First-principles data

[LDA] InGeS3 in C2/m, -3% biaxial strain in the (001) plane: volume per atom = 21.0 Å³ per atom
[r2SCAN] LiGeF3 in R3m: volume per atom = 13.1 Å³ per atom
[LDA] Sr-Ca-Sn compound SrCaSn in F-43m: volume per atom = 36.6 Å³ per atom [lab value: SrCaSn (Pnma): volume 35.12 Å³/atom (diffraction)]
[PET-MAD-S 1.6 (machine-learned potential)] As₂Ga₅P₂Sb in R3m: volume per atom = 22.9 Å³ per atom
[MS-PBEl] Sc-Pd-Au-Sn compound ScPdAuSn in F-43m: volume per atom = 18.4 Å³ per atom
[PBEsol] La2HfZrO7 in Cm: volume per atom = 17.8 Å³ per atom
[optPBE-vdW] θ-manganese mononitride, (001)-plane biaxial strain: +1.6%: volume per atom = 9.2 Å³ per atom
[r²SCAN+D3(BJ)] ZrTiSe2Te2 in P3m1: volume per atom = 26.4 Å³ per atom
[r²SCAN+rVV10] Sr3Sn2O7 in Cmmm: volume per atom = 14.2 Å³ per atom [lab value: Sr3Sn2O7 (Cmcm): volume 14.12 Å³/atom (diffraction)]
[r2SCAN] CsI₂K₂ORb in I4mm: volume per atom = 38.9 Å³ per atom
[rev-vdW-DF2] Li-Ti-Rh-Pb compound LiTiRhPb in F-43m, pressure: 5 GPa: volume per atom = 15.5 Å³ per atom
[MACE-MPA-0 (machine-learned potential)] TaS (tantalum monosulfide) in P6₃/mmc: volume per atom = 15.5 Å³ per atom
[HSE06] KRbLaYTe2S2 in P2/m: volume per atom = 34.0 Å³ per atom
[LDA] P₂S₆Ti in R3: volume per atom = 20.6 Å³ per atom [lab value: P2S6Ti (Fdd2): volume 24.13 Å³/atom (diffraction)]
[BEEF-vdW] magnesium boride MgB in R-3m: volume per atom = 12.7 Å³ per atom
[PBEsol] rubidium lead zinc fluoride Rb₂PbZnF₆ in Fm-3m: volume per atom = 17.4 Å³ per atom
[PBEsol] Cs2Rb2BeAsP in R3m: volume per atom = 38.3 Å³ per atom
[LDA] BaSrMg4Au2Ag2 in Amm2: volume per atom = 23.4 Å³ per atom
[r2SCAN] AlAs₃B₂ in I-4m2, pressure: 10 GPa: volume per atom = 15.3 Å³ per atom
[AM05] cesium sodium cadmium oxide CsNaCdO₂ in C2/m: volume per atom = 19.8 Å³ per atom
[r²SCAN+SOC] PbO2 in C2/m, at 12 GPa: volume per atom = 11.7 Å³ per atom [lab value: PbO2 (P42/mnm) at ambient pressure: volume 13.88 Å³/atom (diffraction)]
[LDA] Ba-Sr-Ga compound Ba₂SrGa₂ in P-3m1: volume per atom = 34.6 Å³ per atom
[optB88-vdW] sodium yttrium indium chloride NaYIn₂Cl₆ in R3: volume per atom = 28.2 Å³ per atom
[r²SCAN+SOC] tantalum gallium carbide Ta₂GaC in R3m: volume per atom = 14.1 Å³ per atom
[mBEEF] PSbSiZn in I2₁2₁2₁: volume per atom = 22.9 Å³ per atom
[r2SCAN] Al₄O₁₀SiZr in Amm2: volume per atom = 10.2 Å³ per atom
[LDA] Hf2N2Se in Immm: volume per atom = 16.8 Å³ per atom
[MACE-MPA-0 (machine-learned potential)] FeBe3 in P4/mmm, +0.8% uniaxial strain along [110] (remark: not the ground state): volume per atom = 8.2 Å³ per atom
[BEEF-vdW] Zn-Ag-Zr-Bi compound ZnAg₃Zr₄Bi₄ in I4mm: volume per atom = 24.7 Å³ per atom
[PBEsol] FeIr3 in Fmmm: volume per atom = 13.4 Å³ per atom
[PET-OMAD-S (machine-learned potential)] ordered ZnSe₀.₅Te₀.₅ in Pmm2: volume per atom = 25.1 Å³ per atom
[SG4] Ta-Nb-Pt compound TaNb₂Pt₃ in P4/mmm: volume per atom = 15.8 Å³ per atom